Simulation summary

1. Al₂EuGe₂O₈ (space group P3̄, no. 147): PBE+U energy of formation -2.9 eV/atom
2. Ga₃InSe₂S₂ (space group P3m1, no. 156), uniaxial strain ε = -1.5% along [11̄00]: MACE-MPA-0+D3(BJ) (machine-learned potential) energy relative to the unstrained cell 1.356 meV/atom, uniaxial stress, positive in tension -1.184 GPa
3. AlZr₂ (space group I4/mcm, no. 140): r2SCAN meta-GGA volume 21 Å³/atom
4. TaSc₂KO₆ (space group P4mm, no. 99): r2SCAN meta-GGA volume 13 Å³/atom
5. SiO2 (space group C2/c): DFT (PBE) volume 16 Å³/atom; vs experiment: volume 17.22 Å³/atom (diffraction)
6. NbAlSr₃O₇ (space group I4mm, no. 107): SevenNet-l3i5 (machine-learned potential) elastic constant C44 64.79 GPa
7. WFeS₃Se (space group P3m1, no. 156), pressurized to 0.5 GPa: rev-vdW-DF2 net moment 0.3 μB/atom
8. Sn₂HfBa₃O₉ (space group P4/mmm, no. 123): DFT (PBE) mean electron mass 0.23 m_e